Calculated properties

DFT (r2SCAN) predicts that Ir3 Pd5 (C2/c) has a volume of 14.7 Å³ per atom.
SOGGA gives O2 Pb2 Se2 Zr1 (I4/mmm) (uniaxial strain ε = +1% along [110]) a volume of 19.8 Å³ per atom.
TM gives La1 Nb1 O6 Zr1 (P-31c) (remark: doubtful) a mean electron effective mass of 2.98 electron masses.
HSE06+BSE gives Ruddlesden-Popper Ba2ZrO4 (I4/mmm) (uniaxial strain ε = +1% along [001]) (remark: doubtful: the reference from which the result counts may be unsound) a binding energy of the lowest direct exciton of 0.443 eV.
HSE06+D3(BJ) gives S1 Se5 Ti3 (Cm) a calculated band gap of 0.00 eV.
DFT-PBEsol gives Cd1 Ge1 O4 Zn1 (P2/m) a mean electron effective mass of 0.17 electron masses.
evGW0@r2SCAN gives Ge2 Se5 (C2/m) a calculated smallest direct gap of 1.643 eV.
EAM (force field) gives Co4 Cu3 Fe1 (Pmmm) a lowest optical phonon at the zone centre (negative if imaginary) of 137.6 cm⁻¹.
DFT (r2SCAN) gives Mn5 Ni1 (P-62m) a formation energy of 0.42 eV per atom.
r2SCAN+D3(BJ) gives HfVS4 (C2/m) (on the lattice of HfSnS4) a density of states within about 0.2 eV of the Fermi level of 0.449 states/eV per atom, a spin polarisation near the Fermi level of 85.10 % and a largest spin moment on one atom of 1.328 μB.
DFT (r2SCAN) gives Hf1 S6 Ta1 Zr1 (R3) a calculated band gap of 0.00 eV.
HSEsol predicts that RuNi2Al3 (P-3m1) (-0.75% biaxial strain in the (11-20) plane) has a density of states within about 0.2 eV of the Fermi level of 0.338 states/eV per atom, an energy relative to the unstrained cell of 1.565 meV/atom and a mean in-plane stress, positive in tension of -2.761 GPa.
DFT (r2SCAN) gives Sc2 Se1 Si1 (R-3m) (in the unit cell of Sc2SiS) a mean distance to the nearest neighbour of 2.662 Å and a mean distance from the Se site to its 6 nearest neighbours of 2.724 Å.
DFT-PBEsol gives Al1 Cd2 Na1 Te4 (I-42m) a calculated smallest direct gap of 1.146 eV.
Experimentally, GeF2 (P212121) has a volume of 16.73 Å³/atom (diffraction). DFT (r2SCAN) predicts that GeF2 (P4/nmm) has a volume of 12.5 Å³ per atom.
DFT (LDA) gives Co1 Cu5 Ru2 (P3m1) a net magnetic moment of 0.13 μB per atom.
DFT-PBEsol gives C1 Hf4 N1 Si2 (P-3m1) a formation energy of -1.05 eV per atom.
DFT (LDA) gives Se4 Si1 Zr1 (I41/a) a calculated band gap of 0.00 eV.
In experiments on C1 Eu2 N2 O2 (P-3m1), a = 3.805, c = 8.252 Å (powder X-ray diffraction). DFT-PBEsol gives C1 Eu2 N2 O2 (P-3m1) a lattice constant a of 3.781 Å, a lattice constant c of 8.216 Å, a density of 6.137 g/cm³ and a mean distance to the nearest neighbour of 1.829 Å.
DFT-PBEsol gives Al4 La1 Mg1 (F-43m) a volume of 20.5 Å³ per atom.
hybrid DFT (HSE06) predicts that CaMgNiGa2 (P4/mmm) (at 3 GPa) has a calculated band gap of 0.00 eV.
As measured, F6 K1 U1 (C2/m) has a formation enthalpy of -2715 kJ/mol (298.15 K, solution calorimetry). DFT (r2SCAN) predicts that F6 K1 U1 (R-3) has a formation energy of -3.70 eV per atom.
M11 gives HgZn5S5Se (P3m1) a calculated smallest direct gap of 6.656 eV and a median energy of the optical transitions of 12.02 eV.
PBEsol+DMFT predicts that Y2Ni3MnGe4 (P-4m2) has a largest lasting moment of a d shell in the paramagnet of 2.944 μB and a largest instantaneous moment of a d shell of 3.257 μB.